Simulation summary

Co2TaGa (space group Fm-3m) by r2SCAN meta-GGA -> ΔEf -0.37 eV/atom
monoclinic AgZn6AlTe2S6 (space group Cm) by HSE06 hybrid DFT -> theoretical direct band gap 2.03 eV, theoretical E_gap with SO coupling 1.98 eV
tetragonal MgCd3Te4 (space group I-42m) by r2SCAN meta-GGA -> V/N 34.8 Å^3/atom
tetragonal RaCa7W8O32 (space group P-4) by r2SCANh -> V/N 13.5 Å^3/atom
tetragonal In3Ga4Al5As12 (space group I-4) by HSE06 hybrid DFT -> theoretical direct band gap 1.63 eV, theoretical E_gap with SO coupling 1.51 eV
orthorhombic NbPdSi (space group Pnma) by r2SCAN+rVV10 -> magnetization M 0.00 Bohr magnetons per atom
orthorhombic Pt10Zn6B (space group Imm2), no spin by r2SCAN meta-GGA -> ΔEf -0.49 eV/atom
rhombohedral La5Cu3GaSi4BrF (space group R3m) by r2SCAN+rVV10 -> Wulff-averaged surface energy 0.70 J/m2, proportion of the equilibrium particle surface occupied by the dominant facet type 63 %, equilibrium morphology flatness 3.35, equilibrium crystal shape (ECS) elongation 1, degree of sphericity of the equilibrium crystal habit 0.72, formation energy at a particle size of 5 nm -1.023 eV/atom
monoclinic La2CuNbO6 (space group P21/c), (101) surface plane by r2SCAN meta-GGA -> surface formation energy 0.78 J/m2
orthorhombic LiGaVO4 (space group Imma) by r2SCAN meta-GGA -> ρ_calc 4.49 g cm⁻³, ΔE vs. competing phases 90 meV/atom, cohesion energy 5.26 eV/atom
trigonal RbAlGeO4 (space group P31c) by HSE06 hybrid DFT -> theoretical bandgap energy 5.69 eV
triclinic Hg4Zn3BeSe8 (space group P1) by r2SCAN+rVV10 -> hydrogenic donor ionization energy ED 5.4 meV, hydrogenic donor radius 94.0 Å, static permittivity εs in the screened Coulomb potential of a point charge 14.2
trigonal Na3Ge3SbSi2O14 (space group P321), (10-11) surface plane by r2SCAN meta-GGA (remark: may be polar) -> surface formation energy 1.29 J/m2
PbLa3Sb4Se4S8 (space group P1), (100) surface by RPBE (remark: relaxed again to a volume 10% larger than its try's) -> RPBE adsorption energy of H -0.26 eV
1T-GeTe2 (space group P-3m1) by r2SCAN+D4 -> magnetization M 0.00 Bohr magnetons per atom
cubic Hg3V2O8 (space group P4332) by r2SCAN+U -> V/N 14.1 Å^3/atom
tetragonal LiGaS2 (space group P-4m2) by r2SCAN+rVV10 -> V/N 19.5 Å^3/atom; vs measured: LiGaS2 (Pna21): volume 20.01 Å³/atom (diffraction)
SrP3 (space group C2/m) by r2SCAN meta-GGA -> ρ_calc 3.36 g cm⁻³, ΔE vs. competing phases -30 meV/atom, cohesion energy 3.77 eV/atom
triclinic Au8RuSb7F48 (space group P-1) by r2SCAN+rVV10 -> bulk elastic modulus 24 GPa
cubic ScAg12 (space group Im-3) by r2SCAN meta-GGA -> magnetization M 0.00 Bohr magnetons per atom
NaLa5S8 (space group I-4), face: (0 0 1) by r2SCAN+rVV10 -> Wulff-averaged surface energy 0.88 J/m2, proportion of the equilibrium particle surface occupied by the dominant facet type 31 %, equilibrium morphology flatness 1, equilibrium crystal shape (ECS) elongation 1.08, degree of sphericity of the equilibrium crystal habit 0.96, formation energy at a particle size of 5 nm -2.279 eV/atom
monoclinic Cs4RbBiNbO3 (space group P21/c) by r2SCAN+rVV10 -> V/N 36.8 Å^3/atom
ScB3C3 (space group P-62m) by r2SCANh -> theoretical direct band gap 1.30 eV, ρ_calc 2.63 g cm⁻³, ΔE vs. competing phases 44 meV/atom
orthorhombic PrCoGe2 (space group Cmcm), (131) surface plane by r2SCAN meta-GGA -> r2SCAN-calculated energy of nondissociative adsorption of CH4 -0.21 eV